DFT results

Ti4Ni2O (titanium nickel oxide) in Fd-3m, #227
functional: PBEsol
heat of formation: -1.12 eV/atom

zincblende GaN
functional: r2SCAN0
frequency of the q = 0 transverse optical mode: 567 cm^-1
observed: zone-centre TO phonon = 552 cm⁻¹ (cubic, 298 K, Raman scattering)

1T-ZrS2 in P-3m1
functional: r2SCAN+rVV10, harmonic
remark: without LO-TO splitting
top zone-centre optical mode: 328 cm^-1
observed: highest zone-centre phonon = 335 cm⁻¹ (Raman at room temperature)

B1 BaS
functional: revPBE
orientation-averaged shear modulus G: 23.1 GPa
Young's modulus of a randomly oriented polycrystal: 57.6 GPa
Poisson's ratio (polycrystalline average): 0.248
single-crystal elastic constant C11: 79.6 GPa
single-crystal elastic constant C12: 17.4 GPa
single-crystal elastic constant C13: 17.4 GPa

monticellite (CaMgSiO4) in Pnma, #62
functional: r2SCAN+D4
orientation-averaged shear modulus G: 59.9 GPa
Young's modulus of a randomly oriented polycrystal: 153 GPa
Poisson's ratio (polycrystalline average): 0.275
single-crystal elastic constant C11: 158 GPa
single-crystal elastic constant C12: 82.6 GPa
single-crystal elastic constant C13: 62.7 GPa
observed: shear modulus = 55.2 GPa (monticellite (olivine), single crystal, 298 K, isotropic average)

wurtzite-derived BeSiN2
functional: r2SCAN0
a-axis lattice constant: 4.948 angstrom
cell length b: 5.715 angstrom
lattice parameter c: 4.647 angstrom
observed: a = 4.977, b = 5.747, c = 4.674 Å (diffraction, on the paper's own axes)

ScSI in Pmmn, #59
functional: HSE06
heat of formation: -1.85 eV/atom

NbMn2 Laves phase
functional: optB88-vdW
spin magnetic moment μ_S on the niobium atom: 0.02 Bohr magnetons
spin magnetic moment μ_S on the manganese atom: 0.83 Bohr magnetons

spinel FeV2O4
functional: r2SCAN0
calculated minimum direct energy gap: 3.28 eV

Mn2O3 in Pbca
functional: RPBE
heat of formation: -1.55 eV/atom
observed: formation enthalpy = -958 kJ/mol (orthorhombic)

MgCr2O4 in Fd-3m
functional: PBE0
calculated E_gap: 5.54 eV
observed: MgCr2O4 (Fd-3m): optical gap = 1.95 eV (nanostructure, diffuse reflectance)

CdCl2 (cadmium chloride) in R-3m, #166
functional: MS2
remark: without LO-TO splitting
top zone-centre optical mode: 220 cm^-1

karelianite (V2O3)
functional: BLYP
spin magnetic moment μ_S on the vanadium atom: 1.22 Bohr magnetons
observed: ordered moment = 1.2 μB (for V)

CsGdZnTe3 in Cmcm
functional: revPBE
calculated E_gap: 0.94 eV
observed: optical gap = 2.13 eV (at an unstated temperature, by optical absorption, on a single crystal)

rhombohedral AgTaO3 in R3c, #161
functional: BLYP
average volume per atom: 12.9 A^3/atom
observed: volume = 12.10 Å³/atom (diffraction)

BaCoF4 (barium cobalt fluoride) in Cmc21, #36
functional: BLYP
remark: in its own antiferromagnetic order
net magnetic moment μ: 0.00 Bohr magnetons per atom